Computed values

crystal  symmetry  functional  volume [Å³/atom]  lab value
CrSb2  Pnnm  LAK  25  volume = 22.59 Å³/atom (diffraction)
orthorhombic LuFeO3  Pnma  r2SCAN+U  11  volume = 10.94 Å³/atom (diffraction)